{"compound": "InAg₂BSe₄", "space_group": "I4̄", "system": "substitutional thallium impurity at the indium site, 1 out of 4", "method": "r2SCANh", "calculated widest gap near the Fermi level [eV]": 1.296, "calculated gap between filled and empty levels [eV]": 1.296}
{"compound": "Al₃Ga₃PSb₅", "space_group": "Pmm2", "method": "DFT-r2SCAN", "calculated widest gap near the Fermi level [eV]": 0.711, "calculated gap between filled and empty levels [eV]": 0.711}
{"compound": "InAg₂NaCl₆", "space_group": "R3", "system": "substitutional lead impurity at the indium site, 1 out of 4", "method": "DD-RSH-CAM", "calculated widest gap near the Fermi level [eV]": 3.443, "largest spin moment on one atom [μB]": 0.159}
{"compound": "Ge₃Si₂C₃", "space_group": "Fmm2", "system": "neutral germanium-on-silicon antisite defect, 64-atom simulation cell", "method": "DFT-HSE06", "calculated widest gap near the Fermi level [eV]": 0.892, "calculated gap between filled and empty levels [eV]": 0.892}
{"compound": "Zn₄Mg₄S₇Se", "space_group": "Pm", "method": "DFT-HSE06", "calculated widest gap near the Fermi level [eV]": 3.301, "calculated gap between filled and empty levels [eV]": 3.301}
{"compound": "AgSrTeF", "space_group": "P4/nmm", "method": "RS-DDH", "calculated widest gap near the Fermi level [eV]": 2.469, "calculated gap between filled and empty levels [eV]": 2.469}
{"compound": "CaMn2SnO6", "space_group": "R3", "method": "DFT-HSE06", "remark": "doubtful", "calculated widest gap near the Fermi level [eV]": 2.118}
{"compound": "GeSi2", "space_group": "Amm2", "method": "vdW-DF-cx", "calculated widest gap near the Fermi level [eV]": 0.293, "calculated gap between filled and empty levels [eV]": 0.293}
{"compound": "VMgO₃", "space_group": "Cmcm", "method": "DFT-HSE06", "remark": "doubtful", "calculated widest gap near the Fermi level [eV]": 4.092}
{"compound": "CrCaP₂O₇", "space_group": "P1̄", "system": "neutral oxygen-site vacancy (site 1 of 7), 44-atom simulation cell", "method": "DSH", "remark": "not the ground state", "calculated widest gap near the Fermi level [eV]": 6.545, "calculated gap between filled and empty levels [eV]": 6.545, "net spin moment of the cell [μB]": 16, "largest spin moment on one atom [μB]": 3.403}
{"compound": "IrRaNaH₆", "space_group": "F4̄3m", "system": "neutral oxygen interstitial, 36-atom simulation cell", "method": "r2SCAN+rVV10", "calculated widest gap near the Fermi level [eV]": 2.355, "calculated gap between filled and empty levels [eV]": 0.000}
{"compound": "columbite-type SnO₂", "system": "substitutional gold impurity at the tin site, 1 out of 8", "method": "DFT-HSE06", "calculated widest gap near the Fermi level [eV]": 1.545, "calculated gap between filled and empty levels [eV]": 1.545, "net spin moment of the cell [μB]": 1, "largest spin moment on one atom [μB]": 0.414, "measured": "SnO2 (Pbcn): band gap = 3.74 eV (film, optical transmission)"}
{"compound": "KPO₂F₂", "space_group": "Pnma", "method": "DFT-HSE06", "calculated widest gap near the Fermi level [eV]": 7.195, "calculated gap between filled and empty levels [eV]": 7.195}
{"compound": "Rb₂FrBr₃", "space_group": "P3̄m1", "system": "neutral bromine-site vacancy (next to 3 Fr and 3 Rb), 24-atom simulation cell", "method": "DD-RSH-CAM", "calculated widest gap near the Fermi level [eV]": 4.928, "calculated gap between filled and empty levels [eV]": 1.621, "net spin moment of the cell [μB]": 1, "largest spin moment on one atom [μB]": 0.028}
{"compound": "ZnAs₂", "space_group": "P4₃2₁2", "method": "DFT (LDA)", "calculated widest gap near the Fermi level [eV]": 0.869, "calculated gap between filled and empty levels [eV]": 0.869, "measured": "ZnAs2 (P21/c): band gap = 1.05 eV (a direct gap, at an unstated temperature, from exciton absorption spectra)"}
{"compound": "Mn2RuC6N6", "space_group": "P-31m", "system": "neutral N vacancy, 30-atom cell", "method": "evGW0@r2SCAN", "remark": "doubtful", "calculated widest gap near the Fermi level [eV]": 3.204, "calculated gap between filled and empty levels [eV]": 3.204}